Compound  Symmetry  System  Functional  Calculated electronic band gap [eV]  observed
Y2Sc2GaN5  Immm  -  CAM-B3LYP  4.9  -
Hg4ZnSSe4  R3m  on the lattice of Cd4ZnSSe4  PBE0  0.8  -
21R-SiC  #160  under uniaxial strain of +3.6% in the [1-100] direction  DSH  2.7  unstrained SiC (21-layer polytype, R3m): band gap = 2.85 eV (optical)
ZnCd<sub>2</sub>PbSe<sub>4</sub>  #6  -  DD-RSH-CAM  1.6  -
GaInTe  #156  under uniaxial strain of -1% in the [0001] direction  vdW-DF3-opt2  0.0  -
RuCrZrTa  #99  lattice parameters set to TaNbCrRu values  DFT-HSE06  0.0  -
ZnHg<sub>2</sub>Cd<sub>2</sub>Se<sub>5</sub>  #8  -0.75% biaxial strain parallel to (001)  DFT-r2SCAN  0.4  -
AuAg<sub>2</sub>Na<sub>3</sub>C<sub>6</sub>  #12  -  DSH+SOC  2.8  -
GeSi<sub>3</sub>  #63  ε<sub>biax</sub> = -2.25% in the (001) plane, all other strains zero  DFT-HSE06  0.9  -
TiFeCoSi  F-43m  +1.5% biaxial strain in the (001) plane  DFT-PBEsol  0.0  -
AlSiTe<sub>3</sub>  #12  -  DFT-HSE06  1.7  -
antiperovskite Mn<sub>4</sub>N  #221  under an applied pressure of 3 GPa  DFT-HSE06  0.0  -
Ga<sub>5</sub>In<sub>2</sub>Sb<sub>7</sub>  #160  -  HSEsol  0.4  -
Mg<sub>2</sub>Pb<sub>5</sub>S<sub>5</sub>Se<sub>2</sub>  #160  -  DFT-PBEsol  0.2  -
Zn<sub>2</sub>CdS<sub>2</sub>Te  #156  -  GW (G₀W₀@HSE06)  1.6  -
AgNaTe  #216  -  HSE12s  1.5  -